Computed values

## CuMoO₄-III
DFT (PBEsol) results
remark: not the ground state; doubtful: two programs disagree under PBEsol
density of states within about 0.4 eV of the Fermi level: 0.228 states/eV per atom

## cubic Ba₂ZrPbO₆ [Fm3̄m], -0.5% uniaxial strain parallel to [111]
hybrid DFT (HSE06) results
calculated smallest direct gap: 3.920 eV

## orthorhombic PbSiO₄ [Cmmm]
hybrid DFT (HSE06) results
calculated smallest direct gap: 1.729 eV

## SrZn2 [P6/mmm]
DFT (PBEsol) results
lattice constant a: 4.468 Å
lattice constant c: 4.178 Å
density: 5.019 g/cm³
mean distance to the nearest neighbour: 2.826 Å

## monoclinic SrPbC₄N₄S₄ [C2]
hybrid DFT (HSE06) results
energy of formation: -0.18 eV per atom

## cubic TiRh₃ [Pm3̄m], -1.5% uniaxial strain parallel to [001]
rMS-RPBEl results
volume: 13.9 Å³ per atom
observed: unstrained TiRh3 (Pm-3m): volume 13.96 Å³/atom (diffraction)

## orthorhombic Sr₂Ag₂AsPO₈ [Amm2]
DD-RSH-CAM+SOC results
calculated smallest direct gap: 6.239 eV

## trigonal La₂AgIn₃ [P3m1]
AM05 results
energy of formation: -0.50 eV per atom

## tetragonal MgGa₂SiN₄ [I4̄2m], pressure: 9 GPa
DFT (r2SCAN) results
static permittivity: 8.5

## tetragonal Lu₃Ni₂O₆ [I4/mmm], keeping the La₃Ni₂O₆ lattice
vdW-DF-cx results
remark: doubtful
spin polarisation near the Fermi level: -6.47 %
largest spin moment on one atom: 0.127 μB

## tetragonal TiVN [P4/mmm]
RPA@r2SCAN results
energy of formation: -1.08 eV per atom

## HfSi2GeO8 [Cmm2], at 1.5 GPa
DD-r2SCANH results
calculated band gap: 5.98 eV

## tetragonal LaPdGe₂Si [I4mm], +2% (100) biaxial strain, out-of-plane dimension fixed
DFT (PBEsol) results
remark: without LO-TO splitting
top optical phonon: 325 cm⁻¹

## orthorhombic Sc₂Ru₂Al [Immm], (001)-plane biaxial strain: +0.8%
PET-OMat-S (machine-learned potential) results
remark: without LO-TO splitting
top optical phonon: 362 cm⁻¹

## rhombohedral ordered Ga₀.₅Al₀.₅BN₂ [R3m], (0001)-plane biaxial strain: +1%
DFT (r2SCAN) results
remark: without LO-TO splitting
top optical phonon: 1158 cm⁻¹

## tetragonal Sc₂ZrZn [P4/mmm]
DFT (PBEsol) results
remark: doubtful: the average over energy may be far from the value at the Fermi level itself, and can even change the other way
density of states within about 0.2 eV of the Fermi level: 1.019 states/eV per atom

## trigonal Co₂Al₂Ge [P3̄m1]
hybrid DFT (HSE06) results
remark: without LO-TO splitting
top optical phonon: 381 cm⁻¹

## orthorhombic LuAlTa₂O₈ [Cmmm]
MACE-MPA-0 (machine-learned potential) results
remark: without LO-TO splitting
top optical phonon: 788 cm⁻¹

## cubic SrSc₂Se₄ [Fd3̄m]
DFT (r2SCAN) results
remark: without LO-TO splitting
top optical phonon: 271 cm⁻¹

## MgTaN2 [R-3m]
DFT (PBEsol) results
bulk modulus: 231 GPa

## monoclinic Li₂ThGeS₄ [P2/m]
TASK results
hole mass (harmonic mean over directions): 0.419 m_e

## orthorhombic ordered ScSb₀.₂P₀.₈ [Immm]
PET-OMAD-S (machine-learned potential) results
energy of formation: -1.40 eV per atom

## hexagonal FeGa [P6/mmm]
hybrid DFT (HSE06) results
bulk modulus: 96 GPa

## Hf2ZrTe5Se [Cm]
optB88-vdW results
energy of formation: -1.00 eV per atom

## triclinic Ba₃As₃P₃N₈O₆ [P1]
DFT (PBEsol) results
remark: doubtful: the cell isn't fully relaxed
mean electronic relative permittivity: 4.125
long-wavelength refractive index (mean over directions): 2.031

## TiZrTaSe6 [P3m1]
rVV10 results
density of states within about 0.2 eV of the Fermi level: 0.424 states/eV per atom

## tetragonal Zr₃Pd₄As₄ [I4̄2m]
DFT (PBEsol) results
volume: 19.8 Å³ per atom

## trigonal ZnGa₂SnO₆ [P3̄m1]
HLE17 results
remark: doubtful
hole mass (harmonic mean over directions): 2.356 m_e

## Nb3Mo3IrAl [R3]
DFT-LDA results
volume: 15.7 Å³ per atom

## cubic MgTiRhIn [F4̄3m]
PET-OMAD-S (machine-learned potential) results
volume: 16.4 Å³ per atom

## tetragonal MgNiP [P4/nmm]
DFT (PBEsol) results
resistivity at 300 K: 20.8 μΩ cm

## RbLiBr2 [Immm], -0.75% uniaxial strain along [100]
DFT (PBEsol) results
lowest optical phonon at the zone centre (negative if imaginary): 21.22 cm⁻¹
mean electronic relative permittivity: 2.820
long-wavelength refractive index (mean over directions): 1.679